MoAl in #65 by GGA-PBEsol (remark: without LO-TO splitting) -> highest zone-center phonon 366 cm-1
TaTiBa₂O₆ in #123 by PET-OMat-S (machine-learned potential) (remark: without LO-TO splitting) -> highest zone-center phonon 555 cm-1
BiKF₄ in #166 by GGA-PBEsol (remark: without LO-TO splitting) -> highest zone-center phonon 422 cm-1
Tl₂BiAsSnS₆ in #143 by MACE-MPA-0 (machine-learned potential) (remark: without LO-TO splitting) -> highest zone-center phonon 326 cm-1
ordered Ta₀.₅Nb₀.₅Cl₄ in #89 by PET-OMat-S (machine-learned potential) (remark: without LO-TO splitting) -> highest zone-center phonon 343 cm-1
Ge3Si in R3m, -3% biaxial strain in the (10-10) plane, other dimensions held by Tersoff (force field) (remark: without LO-TO splitting) -> highest zone-center phonon 468 cm-1
ZrNiLa₂O₆ in #123 by SevenNet-l3i5 (machine-learned potential) (remark: without LO-TO splitting) -> highest zone-center phonon 718 cm-1
wurtzite Si₀.₅Ge₀.₅ in #186, uniaxial [112̄0] strain of -4.5% by Tersoff (force field) (remark: without LO-TO splitting) -> highest zone-center phonon 471 cm-1 [lab value: Si0.5Ge0.5 (diamond-type random alloy, Fd-3m): highest zone-centre phonon 490 cm⁻¹ (film, 300 K, Raman scattering)]
GeSi3 in R3m, at 1 GPa by Tersoff (force field) (remark: without LO-TO splitting) -> highest zone-center phonon 525 cm-1 [lab value: Si0.75Ge0.25 (diamond-type random alloy, Fd-3m): highest zone-centre phonon 502 cm⁻¹ (film, 300 K, Raman scattering)]
GaInO₃ II by PET-MAD-S 1.6 (machine-learned potential) (remark: without LO-TO splitting) -> highest zone-center phonon 673 cm-1
SnZnO₂ in #99 by MACE-MPA-0+D3(BJ) (machine-learned potential) (remark: without LO-TO splitting) -> highest zone-center phonon 532 cm-1
Ni₃Ag₂SbO₈ in #166 by CHGNet 0.3.0 (machine-learned potential) (remark: without LO-TO splitting) -> highest zone-center phonon 502 cm-1
Ta3Nb3Br16 in Cm by SevenNet-l3i5+D3(BJ) (machine-learned potential) (remark: without LO-TO splitting) -> highest zone-center phonon 280 cm-1
LiAsSe₂ in #166 by PET-OMat-S (machine-learned potential) (remark: without LO-TO splitting) -> highest zone-center phonon 264 cm-1
half-Heusler BiPtY by MACE-MPA-0+D3(BJ) (machine-learned potential) (remark: without LO-TO splitting) -> highest zone-center phonon 157 cm-1
zinc-blende InAs by PET-MAD-S 1.6+D3(BJ) (machine-learned potential) (remark: without LO-TO splitting) -> highest zone-center phonon 211 cm-1 [lab value: highest zone-centre phonon 217.4 cm⁻¹ (zincblende, 300 K, polarized micro-Raman)]
Ru2CoNiAl4 in R-3m by PET-OMat-S (machine-learned potential) (remark: without LO-TO splitting) -> highest zone-center phonon 341 cm-1
beta-GaS in P63/mmc, -0.75% biaxial strain in the (0001) plane by PBE+D3(BJ) (remark: without LO-TO splitting) -> highest zone-center phonon 364 cm-1 [lab value: unstrained GaS (β, P63/mmc): highest zone-centre phonon 359.9 cm⁻¹ (298 K, A1g mode, Raman)]
NiPtFe₂ in #65 by EAM (force field) (remark: without LO-TO splitting) -> highest zone-center phonon 270 cm-1
GaSBr, sheet, biaxial in-plane strain ε = -0.5% by GGA-PBEsol (remark: without LO-TO splitting) -> highest zone-center phonon 352 cm-1
Ge7Si in P3m1, -1.5% uniaxial strain along [11-20] by Tersoff (force field) (remark: without LO-TO splitting) -> highest zone-center phonon 431 cm-1
Al₂Ru in #139, uniaxial [100] strain of +1% by GGA-PBEsol (remark: without LO-TO splitting) -> highest zone-center phonon 450 cm-1
Nb₂C in #164, +1% biaxial (0001) strain at constant perpendicular cell length by r²SCAN (remark: without LO-TO splitting) -> highest zone-center phonon 597 cm-1
hexagonal perovskite NiRbCl₃ by PET-OMat-S (machine-learned potential) (remark: without LO-TO splitting) -> highest zone-center phonon 269 cm-1